Calculated properties

crystal & symmetry & method & result & experiment \\
\hline
Gd4GaSbS9 & Aea2 & LDA & volume per atom 20.8 A^3/atom & volume 22.16 Å³/atom (293 K, diffraction) \\
BiCuOSe (bismuth copper oxyselenide) & P4/nmm, No. 129 & r2SCANh & formation energy per atom -0.74 eV atom⁻¹ & - \\